Calculated properties

[LDA] ordered CdSe0.5Te0.5 (P3m1): average volume per atom = 30 Å3/atom
[LDA] MnFeIn2 (P4/mmm): net magnetization = 1.2 Bohr magnetons per atom
[vdW-DF-C09] NaO3 (P21), -0.5% uniaxial strain along [001]: average volume per atom = 13 Å3/atom; vs lab value: unstrained NaO3 (Imm2): volume = 13.33 Å³/atom (diffraction)
[HSE06+D3] α-CF4 (C2/c), at 2 GPa (remark: without LO-TO splitting): highest optical phonon frequency at Γ = 1347 cm⁻¹